Computed values

Crystal & Space group & System & Functional & Result & experimental value \\
\hline
Ni4FeRu3 & R-3m & Co substituting for Ni (next to 6 Ni and 6 Ru), 6.25% Co & DFT (PBE) & lattice constant a 5.175 Å; lattice constant c 12.68 Å; mean distance from the doped site to its 12 nearest neighbours 2.579 Å; change in volume per atom 0.069 % & - \\
BeGeAs$_{2}$ & Cm & - & DFT (PBE) & lattice constant a 6.700 Å; lattice constant b 3.868 Å; lattice constant c 6.687 Å; density 4.706 g/cm³; mean distance to the nearest neighbour 2.325 Å; mean distance from As to its 4 nearest neighbours 2.384 Å & - \\
CdHgTe$_{2}$ & P-4m2 & - & DFT (PBEsol) & lattice constant a 4.602 Å; lattice constant c 6.503 Å; density 6.851 g/cm³; mean distance to the nearest neighbour 2.815 Å; mean distance from Cd to its 4 nearest neighbours 2.813 Å & - \\
1T-TiSe$_{2}$ & - & - & PBE+D3(BJ) & lattice constant a 3.481 Å; lattice constant c 5.846 Å; density 5.570 g/cm³; mean distance to the nearest neighbour 2.541 Å; mean spacing of the layers 5.846 Å & a = 3.527, c = 5.994 Å (1T, normal (high-temperature) phase), density 5.26 g/cm³ (hexagonal) \\
rock-salt PbTe & Fm-3m & Sb substituting for Te, 1 in 16 & DFT (PBE) & lattice constant a 6.557 Å; mean distance from the doped site to its 6 nearest neighbours 3.229 Å; change in volume per atom -0.506 % & - \\
Zn$_{5}$S$_{4}$Se & R3m & - & DFT (PBEsol) & lattice constant a 3.827 Å; lattice constant c 47.01 Å; density 4.463 g/cm³; mean distance to the nearest neighbour 2.331 Å; shortest distance between two atoms 2.312 Å & - \\
MoW$_{3}$Se$_{8}$ & Pmm2 & $\mathrm{P_{Se}}$ defect (site 3 of 4), 1 in 16 & PBE+D3(BJ) & lattice constant a 3.284 Å; lattice constant b 12.58 Å; lattice constant c 5.688 Å; mean distance from the doped site to its 3 nearest neighbours 2.411 Å; change in volume per atom -1.327 % & - \\
LiPF6 & R-3 & under +3% of biaxial strain in the (0001) plane (on the ordered crystal's own axes) & DFT (PBE) & lattice constant a 5.219 Å; lattice constant c 12.61 Å & unstrained LiPF6 (rhombohedral, hexagonal axes, R-3): a = 4.932, c = 12.65 Å \\